Calculated properties

MgCdZn4O6 (space group Cm) by PBE -> E_form -1.5 eV/atom
CoP3 (space group Im-3), +0.75% biaxial strain in the (111) plane by PBE -> computed band-gap energy 0.0 eV [observed: unstrained CoP3 (skutterudite, Im-3): band gap 0.43 eV (298 K)]
HfS2 (space group P21/c) by PBE (remark: without LO-TO splitting) -> ω_max(Γ) 392 cm⁻¹ [observed: HfS2 (P-3m1): highest zone-centre phonon 336 cm⁻¹ (single crystal, Raman scattering)]
CrPbO3 (space group Pm-3m) by PBE (remark: not the ground state) -> density 8.732 g/cm3, mean nearest-neighbour distance 2.101 Å, a 3.880 Å, avg. NN distance at the Cr site (6 neighbors) 1.940 Å [observed: a = 4.005 Å (perovskite)]
KHF2 (space group I4/mcm), +1.2% biaxial strain in the (110) plane by PBE -> computed band-gap energy 7.6 eV
Ru5W4Ti (space group P4/mmm) by AM05 -> computed band-gap energy 0.0 eV
MnCoNiPb (space group F-43m), on the lattice of MnCoNiSn by PBE -> mean nearest-neighbour distance 2.614 Å, avg. NN distance at the Pb site (8 neighbors) 2.614 Å
TiTaO4 (space group Cmmm) by revPBE -> computed band-gap energy 0.0 eV